Computed values

Crystal  Symmetry  System  Functional  Remark  Result  experiment
niobium  I4/mmm  neutral niobium interstitial (Nb_i), 32-atom supercell at +1.5% (001) epitaxial strain  PBEsol  -  N(E) within ~0.4 eV of EF 1.085 states/eV per atom  -
costibite cobalt antimony sulfide  Pmn2_1  niobium at the antimony position (Nb_Sb), substitution level 1/8  PBEsol  -  N(E) within ~0.4 eV of EF 0.228 states/eV per atom  -
LuIn2GaO6  R3  nitrogen at the oxygen position (N_O) (site 1 of 2), substitution level 1/24  r2SCAN  -  cell spin magnetic moment 1 μ_B; largest on-site spin moment 0.644 μ_B  -
ZrMoS4  Pmmn  sheet, 2 layers  PBE  -  N(E) within ~0.2 eV of EF 0.597 states/eV per atom  -
ZrGeTe4  Cmc2_1  (1 1 0) facet, 11.5 Å thick layer  PBE  -  surface energy γ 0.51 J/m²  -
Rb2CaH4  -  (001) thin film, roughly 15 Å in thickness, outermost H sites occupied by F  r2SCAN  -  ionization potential (IP) 3.87 eV  -
TaV  Cmmm  -  SCAN  doubtful: it includes the strain energy of another functional's geometry  formation energy per atom 0.08 eV atom⁻¹  -
ZnCd3O4  P-43m  neutral O vacancy, 32-atom cell, from the pure elements  RPBE  doubtful: it includes the strain energy of another functional's geometry  defect formation energy 1.98 eV  -
ScInN2  R-3m  -  PBEsol  -  static dielectric constant ε0 41.4  -
MnBi2Se2Te2  R3m  two-dimensional (2D) nanosheet, 2L  r²SCAN+rVV10  -  largest on-site spin moment 4.384 μ_B  -
H4CoO2Cl2  C2/m  nickel at the cobalt position (Ni_Co), substitution level 1/4  PBEsol  -  computed energy separation between the highest filled and lowest empty states 0.262 eV  -
Zn4ZrSnSiGeN8  P1  -  PBE  -  V/N 12.5 Å³ per atom  -
GdCo2Ni3  Cmmm  -  PET-OMat-S (machine-learned potential)  not the ground state  formation energy per atom -0.20 eV atom⁻¹  -
SnPb3CGe3  Amm2  -  LAK  -  computed Eg 0.00 eV  -
Ga3AsP2  Cmc2_1  -  HSE06@PBE  -  computed min. direct gap 1.906 eV  -
GeI2  -  sheet  PBE  -  ionization potential (IP) 5.73 eV  -
W  Im-3m  (111) surface, 7.4 Å film  LDA  -  N(E) within ~0.2 eV of EF 0.816 states/eV per atom  -
Bi3Te2S  P-3m1  I substituting for S, 1 in 6  r²SCAN+D3(BJ)  -  substitution energy E_sub 0.18 eV  -
NiAs-type nickel bismuthide  -  -  LDA  -  N(E) within ~0.2 eV of EF 0.629 states/eV per atom; average vF 5.967 10⁵ m/s  -
dinickel boride  I4/mcm  (1 0 1) facet, 6.4 Å thick layer  PBEsol  -  surface energy γ 2.68 J/m²  -
GeBrI  P3m1  neutral bromine vacancy (V_Br), pure-element reservoirs, 27-atom supercell  rev-vdW-DF2  doubtful  defect formation energy 2.81 eV  -
TiVO4  Cmmm  (100) surface, 6.5 Å film  PBE  -  surface energy γ 0.16 J/m²  -
SrCdF4  R-3m  -  PET-MAD-S 1.6 (machine-learned potential)  without LO-TO splitting  highest optical phonon frequency at Γ 339 1/cm  -
ScGe2SbSe5  P3m1  -  rev-vdW-DF2  doubtful  me* 0.58 m_0  -
YScAl2N4  R-3m  -  MACE-MPA-0+D3(BJ) (machine-learned potential)  -  lowest optical-branch frequency at the BZ center (negative for an imaginary mode) 117.0 1/cm  -
Ga2SeS  R3m  two-dimensional (2D) nanosheet, 3L  PBEsol+D3(BJ)  -  computed Eg 1.28 eV  -
copper  -  (1 1 0) facet, 11.3 Å thick layer  PBE  -  workfunction 4.03 eV  work function = 4.7 eV (fcc, (110) face)
NbCoSn  F-43m  -  PBEsol  -  V/N 17.0 Å³ per atom  volume = 17.53 Å³/atom (diffraction)
Zr2S2SeTe  Pm  two-dimensional (2D) nanosheet, 2L  r²SCAN+D3(BJ)-ATM  -  CBM depth below vacuum 5.05 eV  -
WMo3N4  Fmm2  oxygen at the nitrogen position (O_N) (next to 5 Mo and 1 W), substitution level 1/12  PBEsol  -  substitution energy E_sub -0.13 eV  -
In2CTe  R3m  bismuth at the tellurium position (Bi_Te), substitution level 1/7  PET-MAD-S 1.6 (machine-learned potential)  -  substitution energy E_sub 1.43 eV  -
HfTiZr2O8  I-42m  neutral hafnium-on-zirconium antisite (Hf_Zr), pure-element reservoirs, 48-atom supercell  BLYP  doubtful: it includes the strain energy of another functional's geometry  defect formation energy -0.22 eV  -